Simulation summary

compound	symmetry	system	theory	remark	result	expt.
AlGa2N3	Cmc21	+3.6% uniaxial strain along [010]	HSE06@PBE	-	theoretical smallest direct gap 3.770 eV	AlGa2N3 (alloy, P63mc): band gap = 4.09 eV (film, photoluminescence peak)
AlHO$_{2}$	-	free-standing 2D crystal	PBE	-	height between the outermost atoms 0.001 Å; lattice constant a 2.728 Å; lattice constant b 4.822 Å; mean distance from the Al site to its 4 nearest neighbours 1.807 Å	-
Cd$_{2}$SeTe	P3m1, no. 156	-	PBE	-	bulk modulus 39 GPa	-
AlAs	-	-3% biaxial strain in the (001) plane, other dimensions held	GFN1-xTB (tight binding)	without LO-TO splitting	top optical phonon 384 cm-1	unstrained AlAs (zinc blende, F-43m): highest zone-centre phonon = 363 cm⁻¹ (Raman)